Computed values

alpha-manganese sulfide
functional: r²SCAN+rVV10
lattice constant a: 5.146 Å
measured: a = 5.21 Å (NaCl type (B1), 299 K)

W18O49 [P2/m]
functional: PBEsol
lattice constant a: 14.049 Å
unit cell dimension b: 3.787 Å
c: 17.709 Å
lattice angle β: 110.61 degrees
measured: a = 18.334, b = 3.786, c = 14.044 Å (diffraction structure determination, on the paper's own axes)

HoRh2 [Fd-3m]
functional: PBEsol
lattice constant a: 7.413 Å
measured: a = 7.426 Å (C15 Cu2Mg type)

BaLa2In2S7 [Pbam]
functional: HSE06+D3
lattice constant a: 11.427 Å
unit cell dimension b: 12.219 Å
c: 4.025 Å

Sr$_2$YbNbO$_6$ [P2$_1$/c]
functional: PBE
lattice constant a: 5.828 Å
unit cell dimension b: 5.886 Å
c: 10.086 Å
lattice angle β: 125.07 degrees
measured: a = 5.79, b = 5.817 Å (295 K, neutron powder diffraction, on the paper's own axes)

cooperite (platinum(II) sulfide)
functional: HSE06
lattice constant a: 3.505 Å
c: 6.056 Å
measured: a = 3.469, c = 6.109 Å (tetragonal, B17)

YInO3 [P63cm]
functional: HSEsol
lattice constant a: 6.230 Å
c: 12.146 Å
measured: a = 6.26, c = 12.249 Å (diffraction)

rhodium(III) oxide [R$\bar{3}$c]
functional: HSE06+D3
lattice constant a: 5.074 Å
c: 13.744 Å
measured: a = 5.13, c = 13.85 Å (powder)

Na$_2$In$_2$SiS$_6$ [Cc]
functional: PBE+D3
lattice constant a: 12.099 Å
unit cell dimension b: 7.651 Å
c: 12.177 Å
lattice angle β: 108.96 degrees

C1b MnNiSb
functional: vdW-DF2
lattice constant a: 6.094 Å
measured: a = 5.927 Å

In$_4$(P$_2$S$_6$)$_3$ [P2$_1$/c]
functional: RPBE
remark: it relaxed far from the starting structure
lattice constant a: 8.587 Å
unit cell dimension b: 10.855 Å
c: 18.907 Å
lattice angle β: 104.87 degrees

Hg3Se2Br2 [C2/m]
functional: BEEF-vdW
lattice constant a: 18.902 Å
unit cell dimension b: 9.734 Å
c: 10.014 Å
lattice angle β: 90.47 degrees
measured: a = 17.529, b = 9.408, c = 9.775 Å (on the paper's own axes)

nickel sulfate [Cmcm]
functional: r²SCAN
lattice constant a: 5.162 Å
unit cell dimension b: 7.843 Å
c: 6.295 Å
measured: a = 5.155, b = 7.842, c = 6.338 Å (diffraction, on the paper's own axes)

D023 HfAl3 [I4/mmm]
functional: r²SCAN+D3
lattice constant a: 3.955 Å
c: 16.975 Å
measured: a = 3.989, c = 17.156 Å (ZrAl3 type)

HfPtSn [F-43m]
functional: r²SCAN
lattice constant a: 6.341 Å
measured: a = 6.31 Å (diffraction)

CsCl-type thallium bromide
functional: optB88-vdW
lattice constant a: 3.994 Å
measured: a = 3.97 Å (cubic)

antifluorite Li2Te [Fm-3m]
functional: BEEF-vdW
lattice constant a: 6.534 Å
measured: a = 6.517 Å

bcc iron [Im$\bar{3}$m]
functional: HSE06+D3
lattice constant a: 2.879 Å
measured: a = 2.87 Å (approximate)

Ba$_2$B$_6$O$_9$(OH)$_4$ [P2$_1$]
functional: r²SCAN
lattice constant a: 6.835 Å
unit cell dimension b: 8.720 Å
c: 8.478 Å

molybdenum diiodide [Cmce]
functional: LDA
lattice constant a: 15.482 Å
unit cell dimension b: 12.362 Å
c: 12.364 Å
measured: a = 15.803, b = 12.562, c = 12.562 Å (diffraction, on the paper's own axes)

Heusler Ni$_2$TiAl
functional: HSEsol
lattice constant a: 5.795 Å
measured: a = 5.87 Å (Cu2AlMn type (L21))

Ba$_2$ZnV$_2$O$_8$ [P2$_1$/c]
functional: PBE+U
lattice constant a: 8.070 Å
unit cell dimension b: 16.367 Å
c: 6.210 Å
lattice angle β: 90.31 degrees

Na$_6$Si$_3$OS$_8$ [P2$_1$/c]
functional: PBE
lattice constant a: 6.886 Å
unit cell dimension b: 14.499 Å
c: 17.702 Å
lattice angle β: 111.35 degrees

rock-salt NbC [Fm-3m]
functional: r²SCAN+rVV10
lattice constant a: 4.475 Å
measured: a = 4.461 Å (γ, fcc (rock-salt))